Calculated properties

SnMnNa2O4 (space group No. 10) was studied in r2SCAN, where its mean density of states in a window of roughly ±0.4 eV centred on E_F equals 0.076 states/eV per atom, its near-E_F spin polarization equals 95.80 % and its maximum site-projected spin moment equals 4.385 μ_B. Within HSE06, Rb4O8ICl3 (space group No. 44) is found to have a calculated energy band gap of 3.24 eV. Within WC, CuZnAs (space group P-3m1) is found to have a mean density of states in a window of roughly ±0.2 eV centred on E_F of 0.264 states/eV per atom. Within EAM (force field), Al2Co3Mo (space group No. 123) (remark: doubtful: it relaxed to a cell whose proportions differ from the given one's by over 8%) is found to have a lowest optical phonon frequency at Γ (imaginary shown as negative) of 90.56 cm⁻¹. Within r2SCAN, the (110) surface of AlRhRuNb (space group No. 99) (d_slab = 8.5 Å) is found to have an E_vac − E_F of 4.41 eV. Within PBEsol, a neutral vacant Mg site in AgSc3Mg2 (space group No. 123) (24-atom supercell, referenced to the pure elements) is found to have a defect formation energy of 1.78 eV. LaNi2GeSb (space group P4/nmm) was studied in PET-OMat-S (machine-learned potential) (remark: without LO-TO splitting), where its highest-frequency Γ mode without LO–TO splitting equals 237 cm⁻¹. Within LDA, a neutral vacant Ag site in Na4Ag2SbBi (space group No. 38) (32-atom supercell, referenced to the pure elements) (remark: doubtful: it includes the strain energy of another functional's geometry) is found to have a defect formation energy of 0.88 eV. Measurements on HfO2 (phase not stated) find an electron affinity of 2.5 eV. The (100) surface of monoclinic HfO2 (space group P21/c) (15.1 Å film) was studied in HSE06, where its EA equals 2.92 eV. Within PBEsol, PdNb5Ta2 (space group No. 139) is found to have a V/N of 17.1 A^3/atom. Within LDA, the (110) surface of Fe2MnGe (space group No. 225) (d_slab = 7.9 Å) (remark: doubtful) is found to have a net magnetic moment μ of 0.48 μB/atom. Ge replacing In in InPt3 (space group No. 12) (1 out of 8) was studied in r²SCAN+rVV10+SOC (remark: doubtful: it includes the strain energy of another functional's geometry), where its substitution energy equals 1.11 eV. A neutral vacant Sr site in Rh4SrSi3 (space group No. 123) (32-atom supercell, referenced to the pure elements) was studied in HSE06 (remark: doubtful: it includes the strain energy of another functional's geometry), where its defect formation energy equals 3.63 eV. Measurements on SnPtMn (F-43m) find an ordered moment of 3.52 μB (cubic half-Heusler, for Mn, 2 K, powder neutron diffraction). C1b SnPtMn was studied in r²SCAN+rVV10, where its mean density of states in a window of roughly ±0.4 eV centred on E_F equals 0.523 states/eV per atom, its near-E_F spin polarization equals -16.59 % and its maximum site-projected spin moment equals 4.025 μ_B. Within HSE06, the (110) surface of NiBi2 (space group Pa-3) (4.6 Å film) (remark: doubtful: it includes the strain energy of another functional's geometry) is found to have a surface energy γ of 0.33 J m⁻². Within HSE06, AuLa3S6 (space group No. 2) is found to have an E_form of -1.79 eV/atom.